Q: What does DFT-r2SCAN give for Ni5Al3 (Pbam)?
A: The CIELAB lightness is 81, the a* (CIELAB colour) is -1, the CIE b* is 10 and the metric chroma C*ab is 10.

Q: What does DFT-r2SCAN give for phosgenite (lead chlorocarbonate)?
A: The Pb 6s orbital occupancy per atom is 1.9, the normalized first moment of the occupied Pb 6s projected density of states about the VBM is -5.44 eV, the Pb 6p orbital occupancy per atom is 0.9, the normalized first moment of the occupied Pb 6p projected density of states about the VBM is -2.91 eV, the C 2p orbital occupancy per atom is 1.4 and the normalized first moment of the occupied C 2p projected density of states about the VBM is -5.99 eV.

Task: estimate the DFT-r2SCAN result for Cr2SrP2 (I4/mmm, no. 139).
Answer: modulus of the chromium nuclear quadrupole coupling e²Qq/h 10.7 MHz, position of the highest-frequency peak in the chromium NQR spectrum 5.33 MHz, Vzz(P) 2.36 ×10²¹ V/m² and asymmetry parameter η of the P EFG tensor 0.00

Task: estimate the DFT-r2SCAN result for SrAg2GeSe2S2 (C2).
Answer: single-crystal elastic constant C11 68.0 GPa, single-crystal elastic constant C12 29.2 GPa, single-crystal elastic constant C13 37.2 GPa, single-crystal elastic constant C22 52.8 GPa, single-crystal elastic constant C23 31.9 GPa and single-crystal elastic constant C33 76.3 GPa

Q: What does DFT-r2SCAN give for VFe14Ge (Cmmm)?
A: The V 3d projected DOS at the Fermi level (states/eV per V atom) is 0.48, the Fe 3d projected DOS at the Fermi level (states/eV per Fe atom) is 0.50, the Ge 4s projected DOS at the Fermi level (states/eV per Ge atom) is 0.040 and the Ge 4p projected DOS at the Fermi level (states/eV per Ge atom) is 0.19.

Task: estimate the r²SCAN+rVV10 result for K2Sc2SnSe6 (C2/m).
Answer: mean atomic volume 28.0 Å³/atom

Task: estimate the DFT-r2SCAN result for Pt4Pd7Ir (P-3m1, no. 164).
Answer: average partial charge on iridium by Bader partitioning -0.02 e, average partial charge on palladium by Bader partitioning 0.07 e and average partial charge on platinum by Bader partitioning -0.11 e

Task: estimate the r²SCAN+rVV10 result for VP2H8Br6 (I4/m).
Answer: Br 4p orbital occupancy per atom 5.4 and normalized first moment of the occupied Br 4p projected density of states about the VBM -1.75 eV

Q: What does DFT-r2SCAN give for AlZn4Sr5 (P4/mmm, no. 123)?
A: The bare intraband plasma frequency ħω_p is 4.57 eV, the lowest principal unscreened plasma frequency is 4.20 eV, the first (lowest) plasmon energy is 9.50 eV, the Q_LSP (−ε′/ε″) at 633 nm is 0.52, the percentage of solar radiation absorbed by an opaque slab is 33 % and the visible light transmittance of a 10 nm film is 36 %.

Task: estimate the r²SCAN+rVV10 result for C6H18Cl2N2O2 (P-1, no. 2).
Answer: mean atomic volume 8.6 Å³/atom
Experiment gives it a volume of 9.00 Å³/atom (293 K, diffraction).

Task: estimate the DFT-r2SCAN result for YCaB12 (P4/mmm, no. 123).
Answer: E_form -0.48 eV/atom

Q: What does DFT-r2SCAN give for Al2ZnNi2 (P-3m1, no. 164)?
A: The Vzz(Ni) is -0.77 ×10²¹ V/m², the asymmetry parameter η of the Ni EFG tensor is 0.00, the modulus of the nickel nuclear quadrupole coupling e²Qq/h is 3.03 MHz, the position of the highest-frequency peak in the nickel NQR spectrum is 1.51 MHz, the Vzz(Zn) is 7.54 ×10²¹ V/m² and the asymmetry parameter η of the Zn EFG tensor is 0.00.